Simulation summary

| crystal | space group | system | lab value | functional | remark | result |
|---|---|---|---|---|---|---|
| nickel oxide | - | two-dimensional (2D) nanosheet, cell parameters taken from SnO | - | DFT-PBEsol | doubtful | density of states N(E) averaged over approximately EF ± 0.4 eV 1.055 states/eV per atom; spin polarization around the Fermi energy -30.44 %; largest local spin magnetic moment μ_spin 0.570 Bohr magnetons |
| trigonal GaBN2 | P3m1, no. 156 | - | - | r2SCAN+rVV10 | doubtful | hole eff. mass (directional harmonic avg.) 0.535 m_e |
| alpha-silicon nitride | - | - | volume = 10.49 Å³/atom (diffraction) | DFT (LDA) | - | mean atomic volume 10 Å^3/atom |
| NaAg2 | Fd-3m | - | volume = 20.72 Å³/atom (diffraction) | DFT-PBE | - | mean atomic volume 21 Å^3/atom |
| tetragonal CrWO6 | P4/mmm, no. 123 | biaxially strained by -3% in the (001) plane, cell otherwise fixed | - | DFT-PBE | doubtful | largest local spin magnetic moment μ_spin 0.103 Bohr magnetons |
| Na3NbO8 | I-42m | - | - | HSE06@PBE | - | calculated band gap Eg 5.1 eV |
| In3AlN4 | Pm | -2% uniaxial strain along [100] | - | DFT-r2SCAN | - | calculated band gap Eg 0.8 eV |
| V2H | C222 | -1.6% biaxial strain in the (100) plane | - | DFT-r2SCAN | - | mean atomic volume 10 Å^3/atom |